compound	space group	system	method	remark	result	experiment
YGaO$_{2}$S	P4mm, no. 99	-	GGA-PBEsol	-	computed smallest direct gap 1.929 eV	-
RbAlPH	P6$_{3}$mc, no. 186	biaxial ε$_{∥}$ = +1.5%, (0001) plane	DFT-LDA	-	computed smallest direct gap 2.376 eV	-
MgZn3Te4	P-4m2	-	HSE06 hybrid DFT	-	computed smallest direct gap 2.321 eV	MgZn3Te4 (alloy, F-43m): band gap 2.4 eV (UV-vis-NIR transmittance)
Mo$_{2}$WSe$_{6}$	Cm, no. 8	at p = 0.5 GPa	HSE06+D3	-	computed smallest direct gap 1.682 eV	-
In$_{3}$AlAs$_{4}$	Pm, no. 6	-	revPBE0	-	computed smallest direct gap 1.512 eV	-
YSbO$_{3}$	R3m, no. 160	-	HSE06 hybrid DFT	-	computed smallest direct gap 4.925 eV	-
CsYCdCl6	P312	-	HSE06 hybrid DFT	-	computed smallest direct gap 5.579 eV	-
ZnO	P6$_{3}$mc, no. 186	-	r2SCAN+SOC	-	computed smallest direct gap 1.122 eV	ZnO (wurtzite, P63mc): band gap 3.2 eV
KMg$_{4}$SbBi$_{2}$	P4/mmm, no. 123	ε_[001] = +2.4%, uniaxial	HSE06 hybrid DFT	-	computed smallest direct gap 1.355 eV; energy relative to the unstrained cell 1.771 meV/atom; uniaxial stress, positive in tension 0.731 GPa	-
CN	Pnnm, no. 58	-	DD-r2SCANH	-	computed smallest direct gap 6.481 eV	-
InGa$_{7}$P$_{8}$	R3m, no. 160	-	HSE12s	-	computed smallest direct gap 2.037 eV	-
PbHg$_{2}$ZnS$_{4}$	I$\bar{4}$2m, no. 121	-	WC	-	computed smallest direct gap 1.347 eV	-
InGaSSe	C2/m, no. 12	-	rVV10	-	computed smallest direct gap 1.066 eV	-
KTaF$_{6}$	P4$_{2}$/mcm, no. 132	-	evGW0@PBEsol	-	computed smallest direct gap 11.86 eV	-
ZnHg4Se4Te	I-4m2	-	HISS	-	computed smallest direct gap 0.349 eV; hole mass (harmonic mean over directions) 0.091 m_e	-
Au$_{3}$CuCl$_{4}$	I$\bar{4}$2m, no. 121	-	SOGGA11-X	-	computed smallest direct gap 2.867 eV	-
Tl$_{2}$SnPbBr$_{6}$	R3, no. 146	-	HSE06 hybrid DFT	-	computed smallest direct gap 2.732 eV	-
GaAl$_{2}$PAs$_{2}$	I$\bar{4}$m2, no. 119	ε_[001] = +1%, uniaxial	r2SCAN meta-GGA	-	computed smallest direct gap 1.828 eV	-
LiCuC2	P4/mmm	-	HSE06 hybrid DFT	doubtful	computed smallest direct gap 1.691 eV	-
BN	F$\bar{4}$3m, no. 216	ε_[001] = +1%, uniaxial	ωB97X	-	computed smallest direct gap 15.76 eV	BN (hexagonal (layered), P63/mmc): smallest direct gap 6.42 eV (film, 300 K, photocurrent excitation spectroscopy)
Cs$_{2}$Ba$_{2}$BiSb	P$\bar{4}$m2, no. 115	-	DFT-LDA	-	computed smallest direct gap 0.640 eV	-
SrSe$_{3}$	P$\bar{4}$2$_{1}$m, no. 113	-	HSE06 hybrid DFT	-	computed smallest direct gap 2.082 eV	-
Na$_{2}$RuO$_{2}$Cl$_{4}$	I4/mmm, no. 139	-	HSE06 hybrid DFT	-	computed smallest direct gap 3.253 eV	-
SrBi$_{2}$O$_{6}$	P$\bar{3}$1m, no. 162	biaxial ε$_{∥}$ = +4.5%, (10$\bar{1}$0) plane	HSE06 hybrid DFT	-	computed smallest direct gap 2.834 eV; energy relative to the unstrained cell 24.03 meV/atom; mean in-plane stress, positive in tension 5.123 GPa	-